According to PBEsol, Ag2In3 (C2/m, no. 12) has a density of 8.815 g/cm³.
When Ga2H2Sr (P-3m1) is measured, a = 4.393, c = 4.699 Å. At the PBEsol level, Ga2H2Sr (P-3m1, no. 164) shows a density of 5.057 g/cm³, a mean distance to the nearest neighbour of 1.864 Å, a lattice constant a of 4.354 Å, a lattice constant c of 4.581 Å and a mean distance from the Sr site to its 6 nearest neighbours of 2.552 Å.
At the PBEsol level, Ag5CdPb2 (Pmm2) shows a density of 11.05 g/cm³, a mean distance to the nearest neighbour of 2.909 Å, a lattice constant a of 4.764 Å, a lattice constant b of 6.094 Å, a lattice constant c of 5.518 Å and a mean distance from the Pb site to its 12 nearest neighbours of 3.092 Å.
According to PBEsol, ZrMo2IrSi4 (Pm) has a density of 8.317 g/cm³, a mean distance to the nearest neighbour of 2.482 Å, a lattice constant a of 4.913 Å, a lattice constant b of 3.976 Å, a lattice constant c of 6.016 Å and a β of the conventional cell of 93.12 °.
According to PBE, Se4TiZr (P21/m, no. 11) has a density of 5.631 g/cm³, a mean distance to the nearest neighbour of 2.632 Å, a lattice constant a of 6.847 Å, a lattice constant b of 3.866 Å, a lattice constant c of 10.65 Å and a β of the conventional cell of 107.9 °.
At the PBEsol level, GdPt4In (F-43m) (+1.5% biaxial strain in the (001) plane) shows a density of 16.02 g/cm³, a mean distance to the nearest neighbour of 2.803 Å, a shortest distance from Gd to its first shell of neighbours of 3.101 Å, a longest distance from Gd to its first shell of neighbours of 3.285 Å and a strain normal to the (001) plane of -1.790 %.
According to PBEsol, Nb2O9Rb3Ta (Cm, no. 8) has a density of 6.385 g/cm³, a mean distance to the nearest neighbour of 2.087 Å, a lattice constant a of 5.734 Å, a lattice constant b of 17.17 Å, a lattice constant c of 4.052 Å and a β of the conventional cell of 90.13 °.
According to PBE, Al2LaO6Sc (P3m1, no. 156) has a density of 4.801 g/cm³, a mean distance to the nearest neighbour of 2.104 Å, a lattice constant a of 3.389 Å, a lattice constant c of 11.61 Å and a mean distance from the Al site to its first shell of neighbours of 2.079 Å.
Experimentally, SnO2 (tetragonal, P42/mnm) has a density of 6950 kg/m³ (293 K). According to PBEsol, SnO2 (Pccn) has a density of 4.617 g/cm³, a mean distance to the nearest neighbour of 1.955 Å, a lattice constant a of 5.804 Å, a lattice constant b of 9.991 Å, a lattice constant c of 7.478 Å and a mean distance from the Sn site to its 4 nearest neighbours of 1.989 Å.
Measurements on Pt (Fm-3m) find a density of 21.45 g/cm³ (native platinum) and a = 3.924 Å (fcc). According to PBEsol, platinum (Pt) has a density of 21.44 g/cm³, a mean distance to the nearest neighbour of 2.775 Å, a lattice constant a of 3.924 Å and a mean distance from the Pt site to its 12 nearest neighbours of 2.775 Å.
Experiment gives LuCd (Pm-3m) a = 3.64 Å (CsCl type, 298 K). According to PBEsol, CsCl-type LuCd (Pm-3m) has a density of 10.12 g/cm³, a mean distance to the nearest neighbour of 3.128 Å, a lattice constant a of 3.612 Å and a mean distance from the Lu site to its 8 nearest neighbours of 3.128 Å.
According to PBE, Mg2O6SiZr (R3, no. 146) has a density of 4.273 g/cm³, a mean distance to the nearest neighbour of 1.895 Å, a lattice constant a of 5.114 Å, a lattice constant c of 13.58 Å and a mean distance from the Zr site to its 6 nearest neighbours of 2.123 Å.
According to r2SCAN, O6RuSnSr2 (I4/m, no. 87) has a density of 6.342 g/cm³, a mean distance to the nearest neighbour of 2.116 Å and a lattice constant a of 5.646 Å.
According to PBE, HfO8Ti3 (Pmm2, no. 25) has a density of 4.936 g/cm³, a mean distance to the nearest neighbour of 1.895 Å, a lattice constant a of 3.802 Å, a lattice constant b of 6.204 Å, a lattice constant c of 6.420 Å and a mean distance from the Ti site to its 4 nearest neighbours of 1.914 Å.
In experiments on NbTe2 (hexagonal), the density is 7.6 g/cm³ (298 K). At the PBE+D3(BJ) level, niobium ditelluride (NbTe2) (P63/mmc, no. 194) shows a density of 7.530 g/cm³, a mean distance to the nearest neighbour of 2.789 Å, a lattice constant a of 3.613 Å, a lattice constant c of 13.58 Å and a shortest distance from Nb to another atom of 2.789 Å.
According to PBEsol, BaHfO6PbSr (F-43m, no. 216) has a density of 8.020 g/cm³, a mean distance to the nearest neighbour of 2.236 Å, a lattice constant a of 8.365 Å and a mean distance from the Pb site to its 6 nearest neighbours of 2.138 Å.